crystal & space group & functional & atomic volume [Å3/atom] & experimental value \\
\hline
orthorhombic ordered InP0.25As0.75 & No. 38 & DFT (PBE) & 28.8 & - \\
orthorhombic MoPt2Si3 & No. 26 & rev-vdW-DF2 & 14.9 & volume 14.57 Å³/atom (293 K, diffraction) \\